Simulation summary

As measured, Al0.8In0.2N (alloy, P63mc) has a band gap of 4.44 eV (film, in the basal plane, 300 K, spectroscopic ellipsometry). At the evGW0@r2SCAN level, InAl₄N₅ [I4̄, No. 82] shows a computed band gap of 4.55 eV.
According to LDA, Sc₄S [R3̄m, No. 166] has an E_f of -0.82 eV per atom.
At the r²SCAN level, WPt₂Ni [I4/mmm, No. 139] shows a density of states within about 0.2 eV of the Fermi energy of 0.638 states/eV per atom and an average v_F of 3.697 10⁵ m/s.
At the PBEsol level, W₃TiC₄ [Amm2, No. 38] shows a density of states within about 0.2 eV of the Fermi energy of 0.603 states/eV per atom.
According to r²SCAN, Ag3SO4F [P-43m] (at 4 GPa) has a computed minimum direct band gap of 2.306 eV.
At the AM05 level, HfTi2In [Pmmm] shows a density of states within about 0.2 eV of the Fermi energy of 1.320 states/eV per atom and an average v_F of 2.212 10⁵ m/s.
At the SevenNet-l3i5+D3(BJ) (machine-learned potential) level, SbPO2F6 [P-1] shows an E_f of -2.32 eV per atom.
According to r²SCAN, Cs₂SrCdCl₆ [Fm3̄m, No. 225] has an E_f of -2.19 eV per atom.
According to PBEsol, CsKZnSiTe₄ [I222, No. 23] has a volume per atom of 33.1 Å³/atom.
At the WC level, Sr₂AlO₄ [I4/mmm, No. 139] (remark: doubtful: the average over energy may be far from the value at the Fermi level itself, and can even change the other way) shows a density of states within about 0.2 eV of the Fermi energy of 1.045 states/eV per atom.
According to LDA, HgAsP [P3m1, No. 156] (remark: doubtful: it relaxed to a cell whose proportions differ from the given one's by over 8%) has a density of states within about 0.4 eV of the Fermi energy of 0.204 states/eV per atom.
According to LDA, W₂SO₅ [P4mm, No. 99] (remark: doubtful) has an electron band mass of 0.26 m_0.
At the PET-OMat-S (machine-learned potential) level, β-MoGe2 [I4/mmm] shows a wavenumber of the lowest-lying optical phonon at the Brillouin zone centre (negative if imaginary) of 173.5 cm⁻¹.
At the evGW0@PBEsol level, Rb₄IBr₃F₄ [Amm2, No. 38] shows a computed band gap of 5.18 eV.
According to PBEsol, KSbTe₂ [R3̄m, No. 166] has a volume per atom of 34.7 Å³/atom.
At the PBEsol level, RhPt₅ [C2/m, No. 12] (+3.6% axial strain in the [100] direction) shows a density of states within about 0.2 eV of the Fermi energy of 1.855 states/eV per atom, an energy relative to the unstrained structure of 11.79 meV per atom and an applied uniaxial stress (σ > 0 for tension) of 6.909 GPa.
At the HSEsol level, Al₄Sb₃As [R3̄m, No. 166] (pressure: 6 GPa) (remark: without LO-TO splitting) shows a highest-frequency Γ mode without LO–TO splitting of 320 cm⁻¹.
At the SCAN+rVV10 level, Au₂Tl₂I₃Br₅ [P1, No. 1] shows a computed minimum direct band gap of 0.874 eV.
At the PBEsol level, BeCd3O4 [I-42m] shows a wavenumber of the lowest-lying optical phonon at the Brillouin zone centre (negative if imaginary) of 79.20 cm⁻¹.
According to PBEsol, K₄Be₄AsP₃ [Imm2, No. 44] (remark: doubtful) has an average electronic part of the relative permittivity of 6.610 and a static refractive index n(0) averaged over directions of 2.571.
At the r²SCAN level, Mg₄CuAl [I422, No. 97] shows an E_f of -0.04 eV per atom.
At the PET-OMAD-S+D3(BJ) (machine-learned potential) level, TiSi2C3 [P3m1] shows an E_f of -0.14 eV per atom.
At the Stillinger-Weber (force field) level, Cd₄SSe₂Te [P3m1, No. 156] shows a volume per atom of 28.4 Å³/atom.
According to G0W0+BSE, TiGeO₄ [Pmc2₁, No. 26] has an E_b^exc of the direct-exciton ground state of 0.898 eV, an optical gap (lowest bright exciton) of 4.729 eV and a refractive index n at 589 nm with electron-hole interaction of 1.994.